BaMgSe2 (R-3m), at 2 GPa
functional: DFT-PBEsol
theoretical direct band gap: 2.042 eV

ScAl₃B₂N₆ (P3m1)
functional: r2SCAN+rVV10
theoretical direct band gap: 3.116 eV

zinc-blende AlP (F-43m), -2.4% biaxial strain in the (110) plane
functional: hybrid DFT (HSE06)
theoretical direct band gap: 4.024 eV
experiment: unstrained AlP (F-43m): smallest direct gap 3.62 eV

Pb₃CdS₄ (Pmmm), biaxial ε_∥ = +2%, (001) plane
functional: DFT (r2SCAN)
theoretical direct band gap: 0.577 eV

AlBP₂ (P3m1)
functional: HSE06@PBE
theoretical direct band gap: 1.770 eV

cubic GeTe (Fm-3m)
functional: PBE0
theoretical direct band gap: 0.985 eV

KCaSnNbO₆ (F-43m)
functional: DFT-PBEsol
theoretical direct band gap: 3.488 eV

La₃AlO₆ (Amm2)
functional: GW (G0W0@PBE)
theoretical direct band gap: 4.965 eV

K2S3 (Pnma)
functional: HSE06@PBE
theoretical direct band gap: 2.325 eV

wurtzite BN, +3% strain along [11-20], no Poisson relaxation
functional: HSE06@PBE
theoretical direct band gap: 9.547 eV
experiment: BN (hexagonal (h-BN), P63/mmc): smallest direct gap 6.45 eV (film, doped, 300 K, photocurrent excitation spectroscopy)

TlBiS2 (R-3m)
functional: PBE0@PBE
theoretical direct band gap: 1.407 eV
experiment: band gap 0.4 eV

MoSeTe (P-6m2), +0.75% biaxial strain in the (0001) plane
functional: DFT (LDA)
theoretical direct band gap: 1.057 eV